Simulation summary

AlB₇P₈ (space group No. 187), under an applied pressure of 6 GPa; r2SCAN+D3(BJ); volume 14.7 Å³ per atom
β-GaS; PBE+D4; computed smallest direct gap 1.674 eV; vs experimental value: smallest direct gap 3.05 eV
TaVS₂Se₂, free-standing 2D crystal, fixed TaNbS₂Se₂ cell; GGA-PBEsol; mean distance to the nearest neighbour 2.439 Å; height between the outermost atoms 3.302 Å; mean distance from the V site to its 6 nearest neighbours 2.430 Å
AuCu₂Sn (space group No. 187); SevenNet-l3i5 (machine-learned potential); lowest optical phonon at the zone centre (negative if imaginary) 75.34 cm⁻¹
AgInPBr (space group No. 24), under an applied pressure of 4 GPa; GGA-PBEsol; volume 25.2 Å³ per atom
1T-PtSe₂, biaxial ε∥ = -1.2%, (0001) plane; PBE+D3(BJ) (remark: without LO-TO splitting); highest zone-center phonon 219 cm⁻¹
wurtzite InP (space group P63mc); LDA; volume 24.8 Å³ per atom; vs experimental value: InP (F-43m): volume 25.41 Å³/atom (diffraction)
SiGe (space group P63/mmc), +2.4% uniaxial strain along [11-20], other dimensions held; Tersoff (force field); energy relative to the unstrained cell 6.161 meV/atom; uniaxial stress, positive in tension 3.824 GPa
Cs2SnICl5 (space group I4mm); GLLB-SC; electron effective mass 0.68 electron masses
ReSeTe, free-standing 2D crystal, fixed WSeTe cell; GGA-PBEsol; density of states within about 0.2 eV of the Fermi level 0.347 states/eV per atom
AgCl (space group No. 221); PBE+D3(BJ); volume 19.3 Å³ per atom; vs experimental value: AgCl (Fm-3m): volume 21.33 Å³/atom (diffraction)
Na₂ZnSiO₄ (space group No. 7); GGA-PBE; computed band gap 3.17 eV
HfSi₅C₆ (space group No. 156); PET-OMAD-S (machine-learned potential); lowest optical phonon at the zone centre (negative if imaginary) -71.25 cm⁻¹
LuYAl2O6 (space group R32), at 6 GPa; HSE06@PBE; computed band gap 7.25 eV
Ge₃Si₃N₈ (space group No. 9), under an applied pressure of 5 GPa; GGA-PBE (remark: doubtful); hole mass (harmonic mean over directions) 1.398 m_e
PbSnO₃ (space group No. 99); GW (G0W0 from PBE); computed band gap 2.28 eV; vs experimental value: PbSnO3 (Fd-3m): band gap 2.8 eV (powder, UV-vis diffuse reflectance)